DFT-r2SCAN gives TlSbF6 in R-3m (remark: has imaginary modes; without LO-TO splitting) a highest optical phonon frequency at Γ of 630 1/cm.
r2SCAN and r2SCAN+rVV10 gives Ag2AsPSe4 in P1 (remark: signs depend on the cell's orientation) a clamped-ion electro-optic coefficient r22 of -3.46 pm/V, a clamped-ion electro-optic coefficient r11 of -2.31 pm/V, a clamped-ion electro-optic coefficient r43 of -1.02 pm/V, a clamped-ion electro-optic coefficient r63 of -2.20 pm/V, a clamped-ion electro-optic coefficient r32 of -0.78 pm/V and a clamped-ion electro-optic coefficient r53 of -1.40 pm/V.
r2SCAN+U predicts that Zn3CoAl8O16 in P-4m2 (at 600 K) has a wavenumber below which vibrational modes carry 50% of the heat current of 102 1/cm and a wavenumber below which vibrational modes carry 90% of the heat current of 330 1/cm.
DFT-r2SCAN gives NdRuAsO in P4/nmm an atomic volume of 18 Å^3/atom.
DFT-r2SCAN gives BaSrLaBiO6 in Pc a maximum phonon frequency of 601 1/cm, a frequency of the highest longitudinal optical (LO) mode at the Γ point of 601 1/cm, a mean phonon frequency of 263 1/cm, a Debye temperature from the first moment of the phonon density of states of 504 K, a maximum phonon gap width Δω_max of 20 1/cm and a zero-point energy (ZPE) of 48.9 meV atom⁻¹.
r2SCAN+U predicts that Y2TiVO6 in P21/c (at 300 K) has a phonon thermal conductivity along the a axis of 5.5 W m⁻¹ K⁻¹, a lattice thermal conductivity along the b axis of 5.7 W m⁻¹ K⁻¹ and a lattice thermal conductivity along the c axis of 5.1 W m⁻¹ K⁻¹.
r2SCAN+U predicts that Sr6YFe(BO3)6 in R-3 has a root-mean-square displacement of boron along the c axis at 298 K of 0.074 angstrom, a u_rms,⊥c(B, 298 K) of 0.078 angstrom, a root-mean-square displacement of oxygen along the c axis at 298 K of 0.086 angstrom and a u_rms,⊥c(O, 298 K) of 0.096 angstrom.
PBEsol with spin–orbit coupling gives Hf3Te2 in I4/mmm a resistivity ρ at 300 K of 64 μΩ-cm.
PBEsol+U gives Sr3CaIrO6 in R-3c (remark: without LO-TO splitting) a highest optical phonon frequency at Γ of 610 1/cm.
DFT-r2SCAN predicts that Sr2MgMoO6 in I4/m (remark: without LO-TO splitting) has a highest optical phonon frequency at Γ of 823 1/cm.
DFT-r2SCAN gives BaAg2SnS4 in I222 an average second-order on-site IFC of Ag atoms of 58 N/m, an average second-order on-site IFC of Ba atoms of 51 N/m, an average second-order on-site IFC of Sn atoms of 233 N/m and an average second-order on-site IFC of S atoms of 110 N/m.
DFT-r2SCAN predicts that Sc4SeS2 in R-3m has a root-mean-square displacement of scandium along the c axis at 298 K of 0.083 angstrom, a u_rms,⊥c(Sc, 298 K) of 0.089 angstrom, a root-mean-square displacement of selenium along the c axis at 298 K of 0.076 angstrom, a u_rms,⊥c(Se, 298 K) of 0.078 angstrom, a root-mean-square displacement of sulfur along the c axis at 298 K of 0.085 angstrom and a u_rms,⊥c(S, 298 K) of 0.078 angstrom.
r2SCAN with spin–orbit coupling gives Pd(AsF6)2 in P-1 (remark: The undoped crystal's own electrons and holes change the coefficient by 10 μV/K or more up to 10¹⁹ per cm³ at 600 K and up to 10²⁰ at 900 K, and the second set's often at heavier doping and lower temperature too. Those values, of which some even have their sign reversed, hang on the gap, and on giving electrons and holes the same relaxation time. r2SCAN usually makes a gap too narrow. HSE06 gives these bands a gap of 2.97 eV; The holes are so heavy that they may hop rather than move in bands, which the calculation assumes) an electrical conductivity per relaxation time σ/τ of the undoped material in its most conductive direction at 600 K of 0.0031 ×10¹⁸ per Ω m s, an electrical conductivity per relaxation time σ/τ of the undoped material in its most conductive direction at 900 K of 0.079 ×10¹⁸ per Ω m s, a relaxation-time-normalized conductivity at 600 K (undoped, second-highest principal value) of 0.00026 ×10¹⁸ per Ω m s, a relaxation-time-normalized conductivity at 900 K (undoped, second-highest principal value) of 0.0052 ×10¹⁸ per Ω m s, an electrical conductivity divided by relaxation time (undoped, third-best conducting axis, 600 K) of 4.3e-05 ×10¹⁸ per Ω m s and an electrical conductivity divided by relaxation time (undoped, third-best conducting axis, 900 K) of 0.00079 ×10¹⁸ per Ω m s.
r2SCAN+rVV10 predicts that Ba2HfTe2S2 in I4/mmm has an average second-order on-site IFC of Ba atoms of 55 N/m, an average second-order on-site IFC of Hf atoms of 159 N/m, an average second-order on-site IFC of Te atoms of 71 N/m and an average second-order on-site IFC of S atoms of 113 N/m.
r2SCAN+rVV10 predicts that Mn2VSe6 in C2/m (at 300 K) (remark: metallic, and in good metals electrons carry most of the heat; the lattice part leaves out scattering by electrons, so may be too high) has a κ_lat of 5.4 W m⁻¹ K⁻¹, a phonon thermal conductivity of the isotopically pure crystal of 5.4 W m⁻¹ K⁻¹, a lattice thermal conductivity at a crystallite size of 100 nm of 3.6 W m⁻¹ K⁻¹, a lattice component of thermal diffusivity of 2.9 mm²/s, a CV of 1.83 MJ/(m³ K) and a heat-capacity-weighted relative anharmonic linewidth (% of phonon frequency) of 1.8.
r2SCAN with spin–orbit coupling predicts that Ca4PNSe in Cmcm has an intrinsic Seebeck coefficient along the a axis at 600 K of -212 uV/K, an intrinsic Seebeck coefficient along the a axis at 900 K of -148 uV/K, an undoped b-axis Seebeck coefficient at 600 K of -94 uV/K, an undoped b-axis Seebeck coefficient at 900 K of -98 uV/K, an intrinsic c-axis thermopower at 600 K of -196 uV/K and an intrinsic c-axis thermopower at 900 K of -141 uV/K.
HSE06 with spin–orbit coupling predicts that electrons in Sr3GaP3 in Cmce has a thermoelectric power at 600 K and a carrier density of 1e+18 cm⁻³ of -506 uV/K, a thermoelectric power at 600 K and a carrier density of 1e+19 cm⁻³ of -310 uV/K, a thermoelectric power at 600 K and a carrier density of 1e+20 cm⁻³ of -140 uV/K and a thermoelectric power at 600 K and a carrier density of 1e+21 cm⁻³ of -57 uV/K.
r2SCAN with spin–orbit coupling gives valence-band holes in Ba2Nb6O15(TeO3)2 in C2/m a peak τ-scaled power factor σS²/τ at 300 K of 11 ×10¹⁰ W/(m K² s), a peak τ-scaled power factor σS²/τ at 600 K of 15 ×10¹⁰ W/(m K² s) and a peak τ-scaled power factor σS²/τ at 900 K of 16 ×10¹⁰ W/(m K² s).
DFT-r2SCAN gives MoAl5 in P6_322 an average second-order on-site IFC of Mo atoms of 221 N/m and an average second-order on-site IFC of Al atoms of 131 N/m.
r2SCAN+rVV10 and r2SCAN predicts that ZrGeTe4 in Cmc2_1 (remark: signs depend on the cell's orientation) has a d15 of 4.8 pC/N, a d24 of 12.8 pC/N, a d31 of -2.5 pC/N, a d32 of 7.2 pC/N and a d33 of 2.2 pC/N.
DFT-r2SCAN predicts that ZnP3 in Pmmn (at 600 K) has a force from third-order IFCs as % of that from second-order IFCs at classical thermal displacements of 23, a four-phonon share of heat-carrying phonon scattering in per cent of 10 and a coherences' conductivity κC as a percentage of total lattice thermal conductivity of 3.
r2SCAN with spin–orbit coupling predicts that electrons in pyrite-type PtP2 in Pa-3 (remark: The undoped crystal's own electrons and holes change the coefficient by 10 μV/K or more up to 10¹⁸ per cm³ at 900 K, and the second set's often at heavier doping and lower temperature too. Those values hang on the gap, and on giving electrons and holes the same relaxation time. r2SCAN usually makes a gap too narrow. HSE06 gives these bands a gap of 1.69 eV) has a thermoelectric power at 900 K and a carrier density of 1e+18 cm⁻³ of -751 uV/K, a thermoelectric power at 900 K and a carrier density of 1e+19 cm⁻³ of -592 uV/K, a thermoelectric power at 900 K and a carrier density of 1e+20 cm⁻³ of -398 uV/K and a thermoelectric power at 900 K and a carrier density of 1e+21 cm⁻³ of -223 uV/K.
DFT-HSE06 gives Mn2Mo3O8 in P63mc a high-frequency dielectric constant ε∞ of 5.86, a refractive index n of 2.42, a refractive index anisotropy (Δn) of 0.487, an optical reflectivity at photon energies below Eg of 0.172 and an electronic polarizability volume of 22.1 Å³ per formula unit. In the lab, it shows an electronic permittivity of 6.1 (single crystal, in the basal plane, oscillator fit of polarised infrared reflectivity).
DFT-HSE06 predicts that RbSm2CuS4 in Cmcm has a high-frequency dielectric constant ε∞ of 5.45, a refractive index n of 2.33, a refractive index anisotropy (Δn) of 0.184, an optical reflectivity at photon energies below Eg of 0.160 and an electronic polarizability volume of 28.0 Å³ per formula unit.
r2SCAN and r2SCAN+rVV10 gives 3R-MoSeS in R3m a high-frequency dielectric constant ε∞ of 12.6, an ε_ionic of 0.23, a refractive index n of 3.55, a refractive index anisotropy (Δn) of 1.409, an optical reflectivity at photon energies below Eg of 0.314 and an electronic polarizability volume of 10.9 Å³ per formula unit.
DFT-r2SCAN predicts that SrZn(CN2)2 in Cmcm (remark: has imaginary modes; without LO-TO splitting) has a highest optical phonon frequency at Γ of 2246 1/cm.
DFT-r2SCAN gives Ca2Cu2Ga in Immm a calcium phonon band centre of 159 1/cm, a copper phonon band centre of 120 1/cm and a gallium phonon band centre of 129 1/cm.
r2SCAN with spin–orbit coupling predicts that electrons in SrZrO3 in Imma has a maximum S²σ/τ at 300 K for abs(S) ≥ 100 μV/K of 5.3 ×10¹⁰ W/(m K² s) and a maximum S²σ/τ at 600 K for abs(S) ≥ 100 μV/K of 33 ×10¹⁰ W/(m K² s).
DFT-r2SCAN gives SrSnGeO5 in C2/c an rms vibrational amplitude of strontium along a single axis at T = 298 K of 0.103 angstrom, an rms vibrational amplitude of tin along a single axis at T = 298 K of 0.063 angstrom, an rms vibrational amplitude of germanium along a single axis at T = 298 K of 0.065 angstrom and an rms vibrational amplitude of oxygen along a single axis at T = 298 K of 0.088 angstrom.
DFT-r2SCAN predicts that AlPO4 in P2_1 has a maximum Pockels coefficient r_max of 0.32 pm/V, a largest product of the cubed refractive index and the Pockels coefficient of 0.97 pm/V and a maximum electro-optic figure of merit n³r/ε (ε along the field) of 0.26 pm/V.
r2SCAN+rVV10 predicts that Cs2Pb2O3 in I213 has an average second-order on-site IFC of Cs atoms of 43 N/m, an average second-order on-site IFC of Pb atoms of 199 N/m and an average second-order on-site IFC of O atoms of 111 N/m.
DFT-r2SCAN gives MgBe2Se3 in Cc (at 600 K) an intragrain lattice thermal conductivity along a for a grain size of 100 nm of 5.5 W m⁻¹ K⁻¹, a b-axis κph within one 100 nm crystallite of 5.1 W m⁻¹ K⁻¹ and a κL along c in a single 100 nm grain of 5.4 W m⁻¹ K⁻¹.